Computed values

formula  space group  system  experiment  method  remark  result
ZrTi3Si3Ge  Pm  on the lattice of NbTi3Si3Ge  -  GGA-PBEsol  -  density of electronic states g(E) within roughly 0.2 eV on either side of the Fermi level 0.323 states/eV per atom
NbS2 (niobium disulfide)  -  2D sheet  -  PET-MAD-S 1.6 (machine-learned potential)  -  min. optical phonon freq. at Γ (imag. as negative) 225.5 cm^-1
ScCrGa2  #123  -  -  GGA-PBEsol  not the ground state  ρ 6.264 g cm⁻³; average nearest-neighbor distance 2.677 Å; lattice constant a 3.010 Å; unit-cell parameter c 6.915 Å; mean distance d_avg of the 12 nearest atoms from the Cr site 2.741 Å
ScIn2AlN4  #65  -  -  GGA-PBE  doubtful: it includes the strain energy of another functional's geometry  ΔHf -0.45 eV/atom
CdS (cadmium sulfide)  #186  +1% equibiaxial strain in (10-10)  unstrained CdS (wurtzite, P63mc): hole mass 0.8 m_e  GGA-PBEsol  -  directional harmonic mean hole mass ⟨1/mh*⟩⁻¹ 0.284 m0; strain energy Es 1.046 meV atom⁻¹; mean biaxial stress (tension positive) 0.811 GPa
AuAsPF  #156  -  -  PBE+D3(BJ)  -  density of electronic states g(E) within roughly 0.2 eV on either side of the Fermi level 0.596 states/eV per atom; mean magnitude of the group velocity on the Fermi surface 3.818 10⁵ m/s
Ga4P2AsSb  #111  in the unit cell of In4P2AsSb  -  MACE-MPA-0+D3(BJ) (machine-learned potential)  -  C44 34.97 GPa; ν_VRH 0.025; polycrystalline longitudinal sound velocity 3.830 km/s; polycrystalline shear wave velocity 2.674 km/s; elastic-constant Debye temperature TD 282.7 K
In2GaNAs2  P3m1  at 3 GPa  -  PET-OMAD-S (machine-learned potential)  -  V/N 21.3 A^3/atom
wurtzite aluminum nitride  #186  -  band gap 6.2 eV (2H, direct)  WC  -  theoretical smallest direct gap 4.191 eV
InGa3Al2P6  #146  -  -  GFN1-xTB (tight binding)  -  C44 29.64 GPa
MgCd3S2Se2  #8  -  -  HSE06@PBE  -  theoretical E_gap 1.90 eV
InBN2  Cm  +1% uniaxial strain along [010]  -  GGA-PBEsol  -  strain energy Es 1.602 meV atom⁻¹; longitudinal stress in uniaxial tension (+) or compression (−) 4.752 GPa
Bi3AsSe2S  #8  8 GPa  -  GGA-PBEsol  -  lattice constant a 6.964 Å; lattice parameter b 8.582 Å; unit-cell parameter c 5.655 Å; ρ 9.588 g cm⁻³; average nearest-neighbor distance 2.716 Å; average first-shell bond length around the Bi site 3.287 Å
FeCr2S4 (iron chromium sulfide)  #227  -  volume 17.85 Å³/atom (diffraction)  GGA-PBEsol  -  V/N 16.3 A^3/atom
InGaAlP3  #156  -  -  PET-OMat-S (machine-learned potential)  -  Hill-averaged shear modulus GH 40.03 GPa; Hill Young's modulus EH 101.1 GPa; C11 129.5 GPa; C12 43.65 GPa; C13 36.65 GPa; C33 145.4 GPa
BiSbSeTe2  #44  -  -  r2SCAN meta-GGA  -  V/N 31.2 A^3/atom